tetragonal Mo5Si3 (I4/mcm), -0.5% biaxial strain in the (001) plane by AM05 → volume per atom 14 Å3/atom [observed: unstrained Mo5Si3 (I4/mcm): volume = 14.17 Å³/atom (diffraction)]
HfTiN2 (Cm) by r2SCAN meta-GGA → ΔHf -2.0 eV atom⁻¹
Eu2Bi2O5 (P21/c) by PBE+U → net magnetization 1.6 μB/atom
Hf1 Mo3 N6 Ti2 (#156), biaxial ε∥ = +1.6%, (0001) plane by r2SCAN meta-GGA → density of states within about 0.4 eV of the Fermi energy 0.405 states/eV per atom, energy relative to the unstrained structure 8.092 meV per atom, average in-plane stress (tensile positive) 7.769 GPa
Cr1 W2 (#164) by MACE-MPA-0 (machine-learned potential) → softest optical mode frequency at q = 0 (negative if unstable) 60.60 cm^-1
Ni3 Pt1 (#10) by revTPSS → density of states within about 0.2 eV of the Fermi energy 1.231 states/eV per atom, average Fermi velocity 3.069 10⁵ m/s, degree of spin polarisation around EF -55.94 %, maximum spin magnetic moment on a single atom 0.711 μ_B
Al2 Lu1 O6 Y1 (#121), in the unit cell of LaLuAl2O6 by DFT (PBEsol) → mean nearest-neighbor separation 1.984 Å, average Y-site bond length (12 nearest neighbors) 2.650 Å
Hf1 Nb1 O8 Ta1 Zr1 (#35) by DFT (PBE) → ΔHf -3.0 eV atom⁻¹